Calculated properties

[r²SCAN] Au: atomic volume = 17.6 Å³ per atom; vs expt.: volume = 16.88 Å³/atom (293 K, diffraction)
[PBEsol] In2Ga2P3Sb (Cm, #8): atomic volume = 24.6 Å³ per atom
[PBE+D3] AlBP2 (P3m1): atomic volume = 15.9 Å³ per atom
[LDA] Ba2AgAuBi2 intermetallic (P-6m2, #187), -1% uniaxial strain parallel to [0001]: atomic volume = 30.5 Å³ per atom
[PBEsol] Ta2NbN3 (tantalum niobium nitride) (P3, #143): atomic volume = 11.2 Å³ per atom
[PBEsol] Nb6CN2 (P-3m1, #164), biaxial ε∥ = -1%, (0001) plane: atomic volume = 13.3 Å³ per atom
[rigid-ion Morse (force field)] Ba2ZrSnO6 (barium zirconium tin oxide) (P4/mmm, #123): atomic volume = 14.4 Å³ per atom
[r²SCAN] HfTiV4H8 (I-4), at 4 GPa: atomic volume = 7.6 Å³ per atom
[PBEsol] In2CTe (R3m), +1% biaxial strain in the (0001) plane: atomic volume = 24.8 Å³ per atom
[PBEsol] Ti6MgAlC2 (titanium magnesium aluminum carbide) (P4/mmm, #123): atomic volume = 14.6 Å³ per atom
[r²SCAN] Cs4Pb3GeBr12 (Im-3m, #229): atomic volume = 39.9 Å³ per atom
[r²SCAN] MoCrSi2 (molybdenum chromium silicide) (P2_1, #4), biaxial ε∥ = -0.8%, (100) plane: atomic volume = 13.0 Å³ per atom
[PBEsol] Hf3SiO8 (Immm, #71): atomic volume = 11.1 Å³ per atom
[PBE+rVV10L] cubic PbZrO3 (Pm-3m): atomic volume = 14.5 Å³ per atom; vs expt.: PbZrO3 (Pbam): volume = 14.27 Å³/atom (100 K, diffraction)
[PBEsol] In3AlO6 (indium aluminum oxide) (R3, #146): atomic volume = 11.6 Å³ per atom
[PBE] rock-salt RbH: atomic volume = 27.8 Å³ per atom; vs expt.: volume = 27.35 Å³/atom (298 K, diffraction)